{"formula": "tetragonal WO3", "sg": "P4/ncc", "case": "+3% uniaxial strain along [110], other dimensions held", "xc": "GGA-PBEsol", "strain energy per atom [meV per atom]": 12.68, "uniaxial normal stress (compression negative) [GPa]": 9.827}
{"formula": "SnSe2", "sg": "I-42d", "case": "uniaxial strain ∥ [110]: -1.5%", "xc": "PET-OMat-S (machine-learned potential)", "frequency of the lowest Γ-point optical mode (negative values denote imaginary frequencies) [1/cm]": 37.23}
{"formula": "Ba2AuP", "sg": "Fm-3m", "case": "-1.5% (111) biaxial strain", "xc": "PBEsol+D3", "volume per atom [A^3/atom]": 28.3}
{"formula": "Pd2Ag2Al", "sg": "I4/mmm", "case": "[100]–[001] shear strain: +3%", "xc": "WC", "near-Fermi-level density of states (DOS, window half-width ≈ 0.2 eV) [states/eV per atom]": 0.293, "strain energy per atom [meV per atom]": 3.415, "σ_shear [GPa]": 2.459}
{"formula": "AlSb", "sg": "P6_3/mmc", "experiment": "AlSb (F-43m): volume = 28.86 Å³/atom (diffraction)", "xc": "LAK", "volume per atom [A^3/atom]": 24.1}
{"formula": "MgAl4", "sg": "I4/m", "xc": "MACE-MPA-0 (machine-learned potential)", "frequency of the lowest Γ-point optical mode (negative values denote imaginary frequencies) [1/cm]": 167.4}
{"formula": "Cr3Si-type Ta3Pt", "xc": "HSE", "isotropic Poisson ratio (VRH)": 0.295, "longitudinal wave speed c_L in a polycrystal [km s⁻¹]": 4.736, "polycrystalline shear wave velocity [km s⁻¹]": 2.555, "Debye temperature from elastic constants [K]": 329.1}
{"formula": "NbO", "sg": "Pm-3m", "case": "uniaxial strain ∥ [111]: -1%", "xc": "GGA-PBEsol", "c-axis resistivity–mean free path product [10⁻¹⁶ Ω m²]": 10.13, "strain energy per atom [meV per atom]": 1.144, "uniaxial normal stress (compression negative) [GPa]": -3.091}
{"formula": "21R-SiC", "sg": "R3m", "case": "+3.6% uniaxial strain along [1-100]", "experiment": "unstrained SiC (3C (zinc blende), F-43m): highest zone-centre phonon = 797.5 cm⁻¹ (292 K, FTIR reflectance)", "xc": "GGA-PBEsol", "remark": "without LO-TO splitting", "maximum zone-center phonon frequency (no LO-TO splitting) [1/cm]": 926}
{"formula": "In7As2Sb5", "sg": "R3m", "xc": "HSE", "E_form [eV per atom]": -0.24}
{"formula": "CaMg5Sb4", "sg": "P-3m1", "case": "lattice parameters set to CaMg5As4 values", "xc": "HSE", "theoretical band gap [eV]": 0.75}
{"formula": "ZnSiSe3", "sg": "R-3", "xc": "HSE", "theoretical direct band gap [eV]": 1.839, "hole conductivity effective mass (directional harmonic mean) [m_0]": 0.362, "arithmetic mean of the Voigt and Reuss shear moduli [GPa]": 15.27, "modulus of elasticity (Hill average) [GPa]": 38.89, "elastic constant C11 [GPa]": 149.2, "elastic constant C12 [GPa]": 56.45}